{"compound": "Zr2WCr2Mo", "space_group": "C2/m", "method": "PET-OMat-S (machine-learned potential)", "arithmetic mean of the Voigt and Reuss shear moduli [GPa]": 61.48, "Young's modulus (Voigt–Reuss–Hill average) [GPa]": 165.3, "highest Gamma-point phonon wavenumber of the calculated cell [cm^-1]": 319.8, "ΔH_mix relative to Zr2WMo3 (R-3m) and Zr2WCr3 (R-3m) [meV per atom]": 4.982, "Voigt-Reuss-Hill Poisson ratio ν_VRH": 0.345, "longitudinal sound velocity vl (polycrystalline) [km s⁻¹]": 5.281}
{"compound": "Cd2Zn4S2TeSe3", "space_group": "C2", "method": "PET-OMat-S (machine-learned potential)", "arithmetic mean of the Voigt and Reuss shear moduli [GPa]": 24.16, "Young's modulus (Voigt–Reuss–Hill average) [GPa]": 63.63, "highest Gamma-point phonon wavenumber of the calculated cell [cm^-1]": 274.4, "ΔH_mix relative to CdZn2STe2 (C222) and CdZn2SSe2 (C222) [meV per atom]": 7.759, "Voigt-Reuss-Hill Poisson ratio ν_VRH": 0.317, "longitudinal sound velocity vl (polycrystalline) [km s⁻¹]": 4.019}
{"compound": "Nb-Cr-Ru-Pd compound Nb4Cr2RuPd", "space_group": "Pm", "method": "PET-OMat-S (machine-learned potential)", "arithmetic mean of the Voigt and Reuss shear moduli [GPa]": 84.77, "Young's modulus (Voigt–Reuss–Hill average) [GPa]": 223.1, "highest Gamma-point phonon wavenumber of the calculated cell [cm^-1]": 323.4, "ΔH_mix relative to Cr6RuPd (Pm-3) and Nb6RuPd (Pm-3) [meV per atom]": 60.20, "Voigt-Reuss-Hill Poisson ratio ν_VRH": 0.316, "longitudinal sound velocity vl (polycrystalline) [km s⁻¹]": 5.937}
{"compound": "Mo5S3Se7", "space_group": "Cm", "method": "PET-OMAD-S+D3(BJ) (machine-learned potential)", "arithmetic mean of the Voigt and Reuss shear moduli [GPa]": 46.42, "Young's modulus (Voigt–Reuss–Hill average) [GPa]": 114.8, "Voigt-Reuss-Hill Poisson ratio ν_VRH": 0.236}
{"compound": "Li-Ag-Sc-Bi compound LiAg5Sc2Bi4", "space_group": "C2/m", "method": "PET-MAD-S 1.6 (machine-learned potential)", "arithmetic mean of the Voigt and Reuss shear moduli [GPa]": 18.23, "Young's modulus (Voigt–Reuss–Hill average) [GPa]": 49.55, "highest Gamma-point phonon wavenumber of the calculated cell [cm^-1]": 308.9, "ΔH_mix relative to Li3ScBi2 (P-3m1) and Ag3ScBi2 (P-3m1) [meV per atom]": -11.60, "Voigt-Reuss-Hill Poisson ratio ν_VRH": 0.359, "longitudinal sound velocity vl (polycrystalline) [km s⁻¹]": 3.030}
{"compound": "CdInSbS", "space_group": "R3m", "method": "MACE-MPA-0+D3(BJ) (machine-learned potential)", "arithmetic mean of the Voigt and Reuss shear moduli [GPa]": 13.94, "Young's modulus (Voigt–Reuss–Hill average) [GPa]": 38.09, "stiffness matrix element C11 [GPa]": 66.86, "stiffness matrix element C12 [GPa]": 37.98, "stiffness matrix element C13 [GPa]": 32.49, "stiffness matrix element C33 [GPa]": 89.83}
{"compound": "Be6SeS5", "space_group": "P31m", "method": "HSE06+D3", "arithmetic mean of the Voigt and Reuss shear moduli [GPa]": 20.81, "Young's modulus (Voigt–Reuss–Hill average) [GPa]": 52.58, "ΔH_mix relative to BeSe (P-3m1) and BeS (P-3m1) [meV per atom]": 2.934, "Voigt-Reuss-Hill Poisson ratio ν_VRH": 0.263}
{"compound": "HfZr2S3Se3", "space_group": "R3", "method": "PET-OMAD-S+D3(BJ) (machine-learned potential)", "arithmetic mean of the Voigt and Reuss shear moduli [GPa]": 32.12, "Young's modulus (Voigt–Reuss–Hill average) [GPa]": 78.14, "stiffness matrix element C11 [GPa]": 123.4, "stiffness matrix element C12 [GPa]": 26.71, "stiffness matrix element C13 [GPa]": 17.50, "stiffness matrix element C33 [GPa]": 64.92}
{"compound": "Ni3PtAg2Cu2Al8", "space_group": "Fmm2", "method": "PET-OMat-S (machine-learned potential)", "arithmetic mean of the Voigt and Reuss shear moduli [GPa]": 39.27, "Young's modulus (Voigt–Reuss–Hill average) [GPa]": 105.9, "highest Gamma-point phonon wavenumber of the calculated cell [cm^-1]": 387.3, "ΔH_mix relative to Pt2AgCuAl4 (Pmm2) and Ni2AgCuAl4 (Pmm2) [meV per atom]": -4.328, "Voigt-Reuss-Hill Poisson ratio ν_VRH": 0.348, "longitudinal sound velocity vl (polycrystalline) [km s⁻¹]": 4.972}
{"compound": "francium sodium phosphide (FrNa2P)", "space_group": "Pmmn", "method": "PET-MAD-S 1.6 (machine-learned potential)", "arithmetic mean of the Voigt and Reuss shear moduli [GPa]": 8.15, "Young's modulus (Voigt–Reuss–Hill average) [GPa]": 21.54, "Voigt-Reuss-Hill Poisson ratio ν_VRH": 0.321, "longitudinal sound velocity vl (polycrystalline) [km s⁻¹]": 2.828, "transverse sound velocity vt of the polycrystalline aggregate [km s⁻¹]": 1.452, "Debye temperature from elastic constants [K]": 152.2}
{"compound": "HfSe2", "space_group": "R-3m", "method": "rev-vdW-DF2", "arithmetic mean of the Voigt and Reuss shear moduli [GPa]": 16.80, "Young's modulus (Voigt–Reuss–Hill average) [GPa]": 43.09, "stiffness matrix element C11 [GPa]": 115.5, "stiffness matrix element C12 [GPa]": 23.77, "stiffness matrix element C13 [GPa]": 8.97, "stiffness matrix element C33 [GPa]": 35.13}
{"compound": "SiTeI", "space_group": "C2/m", "method": "PET-MAD-S 1.6+D3(BJ) (machine-learned potential)", "arithmetic mean of the Voigt and Reuss shear moduli [GPa]": 10.53, "Young's modulus (Voigt–Reuss–Hill average) [GPa]": 25.92, "Voigt-Reuss-Hill Poisson ratio ν_VRH": 0.231}
{"compound": "palladium thallium chloride (PdTl2Cl6)", "space_group": "Fm-3m", "method": "PET-MAD-S 1.6 (machine-learned potential)", "arithmetic mean of the Voigt and Reuss shear moduli [GPa]": 9.17, "Young's modulus (Voigt–Reuss–Hill average) [GPa]": 23.60, "stiffness matrix element C11 [GPa]": 27.46, "stiffness matrix element C12 [GPa]": 13.93, "stiffness matrix element C44 [GPa]": 11.25, "Voigt-Reuss-Hill Poisson ratio ν_VRH": 0.287}
{"compound": "Nb2Cr6Sn", "space_group": "Immm", "method": "PET-OMat-S (machine-learned potential)", "arithmetic mean of the Voigt and Reuss shear moduli [GPa]": 71.73, "Young's modulus (Voigt–Reuss–Hill average) [GPa]": 189.8, "highest Gamma-point phonon wavenumber of the calculated cell [cm^-1]": 317.9, "ΔH_mix relative to Nb8Sn (I4/mmm) and Cr8Sn (I4/mmm) [meV per atom]": 17.15, "Voigt-Reuss-Hill Poisson ratio ν_VRH": 0.323, "longitudinal sound velocity vl (polycrystalline) [km s⁻¹]": 5.829}
{"compound": "Sn2GeSi4C3", "space_group": "Cm", "method": "PET-MAD-S 1.6 (machine-learned potential)", "arithmetic mean of the Voigt and Reuss shear moduli [GPa]": 68.71, "Young's modulus (Voigt–Reuss–Hill average) [GPa]": 171.8, "highest Gamma-point phonon wavenumber of the calculated cell [cm^-1]": 765.3, "Voigt-Reuss-Hill Poisson ratio ν_VRH": 0.250, "longitudinal sound velocity vl (polycrystalline) [km s⁻¹]": 6.477, "transverse sound velocity vt of the polycrystalline aggregate [km s⁻¹]": 3.740}
{"compound": "Cs4IrSO3", "space_group": "Cm", "method": "r2SCAN meta-GGA", "arithmetic mean of the Voigt and Reuss shear moduli [GPa]": 8.62, "Young's modulus (Voigt–Reuss–Hill average) [GPa]": 22.83, "highest Gamma-point phonon wavenumber of the calculated cell [cm^-1]": 778.7, "largest atomic spin magnetic moment [μB]": 0.437, "Voigt-Reuss-Hill Poisson ratio ν_VRH": 0.324, "longitudinal sound velocity vl (polycrystalline) [km s⁻¹]": 2.547}
{"compound": "barium gallium fluoride (BaGaF5)", "space_group": "C2/c", "method": "SevenNet-l3i5 (machine-learned potential)", "arithmetic mean of the Voigt and Reuss shear moduli [GPa]": 16.86, "Young's modulus (Voigt–Reuss–Hill average) [GPa]": 41.99, "highest Gamma-point phonon wavenumber of the calculated cell [cm^-1]": 550.3, "Voigt-Reuss-Hill Poisson ratio ν_VRH": 0.245, "longitudinal sound velocity vl (polycrystalline) [km s⁻¹]": 3.525, "transverse sound velocity vt of the polycrystalline aggregate [km s⁻¹]": 2.048}
{"compound": "Cd2Zn3HgS5Te", "space_group": "P1", "method": "PET-OMat-S (machine-learned potential)", "arithmetic mean of the Voigt and Reuss shear moduli [GPa]": 22.54, "Young's modulus (Voigt–Reuss–Hill average) [GPa]": 59.48, "highest Gamma-point phonon wavenumber of the calculated cell [cm^-1]": 298.5, "ΔH_mix relative to Cd2Zn4S5Te (P3) and Cd2Hg4S5Te (P3) [meV per atom]": -3.645, "Voigt-Reuss-Hill Poisson ratio ν_VRH": 0.320, "longitudinal sound velocity vl (polycrystalline) [km s⁻¹]": 4.070}
{"compound": "TaV2Ru", "space_group": "F-43m", "method": "PET-OMat-S (machine-learned potential)", "arithmetic mean of the Voigt and Reuss shear moduli [GPa]": 77.79, "Young's modulus (Voigt–Reuss–Hill average) [GPa]": 208.3, "stiffness matrix element C11 [GPa]": 371.9, "stiffness matrix element C12 [GPa]": 137.4, "stiffness matrix element C44 [GPa]": 58.79, "Voigt-Reuss-Hill Poisson ratio ν_VRH": 0.339}
{"compound": "Ca-Ni-Ga compound CaNi2Ga2", "space_group": "I4/mmm", "method": "MACE-MPA-0 (machine-learned potential)", "arithmetic mean of the Voigt and Reuss shear moduli [GPa]": 27.97, "Young's modulus (Voigt–Reuss–Hill average) [GPa]": 74.44, "stiffness matrix element C11 [GPa]": 107.1, "stiffness matrix element C12 [GPa]": 38.76, "stiffness matrix element C13 [GPa]": 66.64, "stiffness matrix element C33 [GPa]": 110.5}
{"compound": "Na2LiMoO3F3", "space_group": "R3", "method": "CHGNet 0.3.0 (machine-learned potential)", "arithmetic mean of the Voigt and Reuss shear moduli [GPa]": 16.03, "Young's modulus (Voigt–Reuss–Hill average) [GPa]": 42.41, "stiffness matrix element C11 [GPa]": 67.34, "stiffness matrix element C12 [GPa]": 30.90, "stiffness matrix element C13 [GPa]": 25.64, "stiffness matrix element C33 [GPa]": 61.97}
{"compound": "Ag-In compound Ag8In", "space_group": "I4/mmm", "method": "SevenNet-0 (machine-learned potential)", "arithmetic mean of the Voigt and Reuss shear moduli [GPa]": 13.98, "Young's modulus (Voigt–Reuss–Hill average) [GPa]": 39.81, "stiffness matrix element C11 [GPa]": 108.7, "stiffness matrix element C12 [GPa]": 73.19, "stiffness matrix element C13 [GPa]": 79.92, "stiffness matrix element C33 [GPa]": 100.1}
{"compound": "Co-Pt-Cu compound Co4Pt5Cu", "space_group": "P4/mmm", "method": "EAM (force field)", "arithmetic mean of the Voigt and Reuss shear moduli [GPa]": 63.89, "Young's modulus (Voigt–Reuss–Hill average) [GPa]": 175.2, "stiffness matrix element C11 [GPa]": 332.1, "stiffness matrix element C12 [GPa]": 158.2, "stiffness matrix element C13 [GPa]": 203.9, "stiffness matrix element C33 [GPa]": 252.4}
{"compound": "Fe-Ni compound Fe2Ni", "space_group": "Cmcm", "experimental value": "Fe2Ni (alloy, Fm-3m): Debye temperature 372.7 K (from elastic constants, from ultrasonic elastic constants at 298 K)", "method": "PET-OMat-S (machine-learned potential)", "arithmetic mean of the Voigt and Reuss shear moduli [GPa]": 52.19, "Young's modulus (Voigt–Reuss–Hill average) [GPa]": 140.7, "Voigt-Reuss-Hill Poisson ratio ν_VRH": 0.348, "longitudinal sound velocity vl (polycrystalline) [km s⁻¹]": 5.215, "transverse sound velocity vt of the polycrystalline aggregate [km s⁻¹]": 2.517, "Debye temperature from elastic constants [K]": 373.7}